[DFT-PBEsol] lithium aluminum nitride [I41/amd] (remark: doubtful): lattice constant c = 9.951 Å
[DFT-PBEsol] MnCoPt [I4mm], under biaxial strain of +1% in the (100) plane: lattice constant c = 8.939 Å, density = 13.57 g/cm³, mean distance to the nearest neighbour = 2.467 Å, shortest distance from Pt to its first shell of neighbours = 2.597 Å, longest distance from Pt to its first shell of neighbours = 2.951 Å, strain normal to the (100) plane = -1.903 %
[DFT-r2SCAN] tetragonal LiH2N, under biaxial strain of -4.5% in the (110) plane: lattice constant c = 9.810 Å, density = 1.298 g/cm³, mean distance to the nearest neighbour = 1.273 Å, shortest distance from H to its first shell of neighbours = 1.016 Å, longest distance from H to its first shell of neighbours = 1.020 Å, strain normal to the (110) plane = 3.005 %; vs expt.: unstrained LiH2N (I-4): a = 5.037, c = 10.278 Å; unstrained LiH2N (I-4): density 1.178 g/cm³ (290.65 K)
[DFT-PBEsol] InAlO3 [R3m], -1% biaxial strain in the (11-20) plane: lattice constant c = 17.78 Å, density = 5.827 g/cm³, mean distance to the nearest neighbour = 1.927 Å, shortest distance from Al to its first shell of neighbours = 1.868 Å, longest distance from Al to its first shell of neighbours = 1.879 Å, strain normal to the (11-20) plane = 0.992 %
[PBE+D3(BJ)] indium(III) sulfide [R-3m], +1% [1-100] uniaxial strain: lattice constant c = 26.29 Å, density = 4.880 g/cm³, mean distance to the nearest neighbour = 2.582 Å, shortest distance from In to its first shell of neighbours = 2.523 Å, longest distance from In to its first shell of neighbours = 2.856 Å, mean transverse strain = -0.312 %; vs expt.: unstrained In2S3 (β, I41/amd): density 4.613 g/cm³ (single crystal)
[DFT-r2SCAN] MgZnO2 [R-3m], -1.5% [11-20] uniaxial strain: lattice constant c = 29.42 Å, density = 5.352 g/cm³, mean distance to the nearest neighbour = 2.097 Å, shortest distance from O to its first shell of neighbours = 2.084 Å, longest distance from O to its first shell of neighbours = 2.159 Å, mean transverse strain = 0.388 %
[DFT-PBE] CuAu-ordered Ga2PAs, under biaxial strain of +2% in the (100) plane: lattice constant c = 5.736 Å, density = 4.442 g/cm³, mean distance to the nearest neighbour = 2.440 Å, shortest distance from As to its first shell of neighbours = 2.480 Å, longest distance from As to its first shell of neighbours = 2.503 Å, strain normal to the (100) plane = -0.881 %
[DFT-r2SCAN] PbSnSe2 [R-3m], +3.6% [11-20] uniaxial strain: lattice constant c = 20.85 Å, density = 6.982 g/cm³, mean distance to the nearest neighbour = 3.028 Å, shortest distance from Sn to its first shell of neighbours = 3.011 Å, longest distance from Sn to its first shell of neighbours = 3.048 Å, mean transverse strain = -1.083 %